Calculated properties

crystal  symmetry  system  observed  functional  result
brown phase BaCuNd$_{2}$O$_{5}$  -  -  volume = 14.49 Å³/atom (diffraction)  r2SCAN meta-GGA  average volume per atom 15 Å^3/atom
Co13Ir4B2  Cmmm  double counting: fixed, bands: pbesol, kelvin: 600  -  PBEsol+DMFT at 600 K with a fixed double counting  minimum of the magnetic-ion character at the VBM and at the CBM (DMFT, 0 if gapless or if the gap is set by a wide band) 0.00 %; average long-lived magnetic moment of the Co atoms from DMFT 1.16 Bohr magnetons